Simulation summary

Cd3Mg4S4Se3 (space group R3m, #160) | SevenNet-l3i5+D3(BJ) (machine-learned potential) | average volume per atom 25 Å^3/atom
HfZrC2 (space group P4/mmm), +1% uniaxial strain along [001] | DFT-PBE | D(E) averaged from about 0.2 eV below to about 0.2 eV above E_F 0.141 states/eV per atom | ΔE vs. the undeformed cell 1.669 meV per atom | uniaxial stress (tension positive) 4.205 GPa
ZrSn2S6, two-dimensional structure, isotropic in-plane strain of +1% | HSE06@PBE | calculated lowest direct band-gap energy E_dir 2.256 eV
Na3Cl2Br (space group I4/mmm, #139), biaxially strained by +3% in the (110) plane, cell otherwise fixed | PW91 | ΔE vs. the undeformed cell 6.463 meV per atom | mean in-plane normal stress in the tension-positive convention 1.285 GPa
InB3O6 (space group C2, #5) | DFT-PBEsol | hole effective mass m_h* harmonically averaged over directions 2.658 m_0
PbGe2Te3 (space group P-3m1, #164) | PET-MAD-S 1.6 (machine-learned potential) (remark: without LO-TO splitting) | highest-frequency Γ mode without LO–TO splitting 154 1/cm
Cd2CuO2Cl2 (space group I4/mmm, #139) | TPSS | calculated VBM–CBM gap 0.0 eV
LiAg2Al (space group Fm-3m, #225), lattice fixed to that of LiAg2In | DFT-PBEsol | mean nearest-neighbour distance 2.817 angstrom | mean bond length between the Al site and its 8 nearest neighbours 2.817 angstrom
β-Sn3N4 | PET-OMAD-S (machine-learned potential) | elastic constant C11 151.1 GPa | elastic constant C12 108.9 GPa | elastic constant C13 68.73 GPa | elastic constant C33 238.0 GPa | elastic constant C44 -15.65 GPa
BeCd3S2Se2 (space group P3m1, #156), +1% (11-20) biaxial strain | DFT-PBEsol | hole effective mass m_h* harmonically averaged over directions 0.329 m_0 | ΔE vs. the undeformed cell 1.228 meV per atom | mean in-plane normal stress in the tension-positive convention 0.945 GPa
Pb4C3Ge (space group Amm2, #38) | SCAN | D(E) averaged from about 0.2 eV below to about 0.2 eV above E_F 0.183 states/eV per atom
ordered W0.5Mo0.5O3 (space group P4/nmm, #129), biaxially strained by +1% in the (001) plane, cell otherwise fixed | DFT-r2SCAN | mean nearest-neighbour distance 1.819 angstrom | minimum first-shell distance around W 1.741 angstrom | largest W–ligand distance in the first coordination shell 1.916 angstrom
ordered GaSe0.5S0.5, two-dimensional structure | r²SCAN+D3(BJ) (remark: doubtful) | ionization potential (IP) 6.4 eV
ordered Mg0.25Zn0.75Se0.5Te0.5 (space group Pm, #6) | DFT-PBEsol | average volume per atom 26 Å^3/atom
ordered Sc0.75Ga0.25N (space group P21/m, #11) | DFT-r2SCAN | hole effective mass m_h* harmonically averaged over directions 0.552 m_0
ordered Sn0.5Ge0.5Sb2Te4 (space group C2/m, #12) | MACE-MPA-0 (machine-learned potential) | Voigt–Reuss–Hill shear modulus 10.68 GPa | Hill Young's modulus E_H 29.31 GPa
InGa2P3 (space group I-4m2, #119), +2.25% (110) biaxial strain | DFT-PBEsol | average volume per atom 22 Å^3/atom
CuAu-ordered Ga2AsP (space group P-4m2), +3% biaxial strain in the (001) plane, other dimensions held | SevenNet-l3i5 (machine-learned potential) | ΔE vs. the undeformed cell 18.06 meV per atom | mean in-plane normal stress in the tension-positive convention 4.084 GPa
SnGeO4 (space group P21/c), +3% biaxial strain in the (001) plane | rigid-ion Morse (force field) | ΔE vs. the undeformed cell 25.19 meV per atom | mean in-plane normal stress in the tension-positive convention 11.89 GPa
brookite (TiO2) | DFT-r2SCAN | average volume per atom 11 Å^3/atom [measured: volume = 10.72 Å³/atom (diffraction)]
InAl5P2As4 (space group Pmm2, #25), -1.2% (010) biaxial strain | DFT-PBEsol | unit cell dimension a 3.963 angstrom | b lattice parameter 4.053 angstrom | cell parameter along the c axis 16.82 angstrom | crystal density 3.757 g cm⁻³ | mean nearest-neighbour distance 2.422 angstrom | minimum first-shell distance around In 2.520 angstrom
ordered Ga0.5Al0.5N (space group R3m, #160) | DFT-PBEsol | ΔE_f -1.1 eV atom⁻¹
SrPd2Sb2 (space group P4/nmm) | DFT-r2SCAN | crystal density 7.697 g cm⁻³ | mean nearest-neighbour distance 2.838 angstrom | unit cell dimension a 4.677 angstrom | cell parameter along the c axis 10.73 angstrom | mean bond length between the Sr site and its 18 nearest neighbours 3.615 angstrom [measured: a = 4.649, c = 10.625 Å (room-temperature form, CaBe2Ge2 type)]
MoS2, two-dimensional structure, isotropic in-plane strain of -1.2% | MACE-MPA-0 (machine-learned potential) | lowest q = 0 optical phonon frequency ν_opt (minus sign if imaginary) 261.4 1/cm
WSe2, sheet, -1% biaxial strain in its plane | HSE06@PBE | calculated lowest direct band-gap energy E_dir 2.212 eV
Ga2NP (space group P-4m2, #115), uniaxially strained by -1.2% along [100] | SCAN | ΔE vs. the undeformed cell 0.984 meV per atom | uniaxial stress (tension positive) -1.887 GPa
VCl2 (space group C2/m), +1.5% shear strain between [010] and [001] | PBE+D3(BJ) | largest on-site spin moment 2.474 μB | ΔE vs. the undeformed cell 0.123 meV per atom | shearing stress (τ) 0.128 GPa
ordered Zn0.25Cd0.75O (space group P-43m, #215), biaxially strained by +1% in the (111) plane, cell otherwise fixed | DFT (LDA) | ΔE vs. the undeformed cell 2.562 meV per atom | mean in-plane normal stress in the tension-positive convention 2.767 GPa
MgMo4Al (space group C2/m) | DFT-r2SCAN | D(E) averaged from about 0.2 eV below to about 0.2 eV above E_F 0.697 states/eV per atom
ordered Hg0.5Zn0.5Se0.5Te0.5 (space group R3m, #160), uniaxially strained by -1% along [11-20] | DFT-PBE | lowest q = 0 optical phonon frequency ν_opt (minus sign if imaginary) 29.54 1/cm
In2AlPAs2 (space group Imm2, #44), applied [010]–[001] shear of +1.5% | DFT-r2SCAN | mean nearest-neighbour distance 2.480 angstrom | minimum first-shell distance around As 2.442 angstrom | largest As–ligand distance in the first coordination shell 2.645 angstrom
Pb2Si3 (space group C2/m, #12) | TPSS (remark: doubtful: it includes the strain energy of another functional's geometry) | ΔE_f 0.4 eV atom⁻¹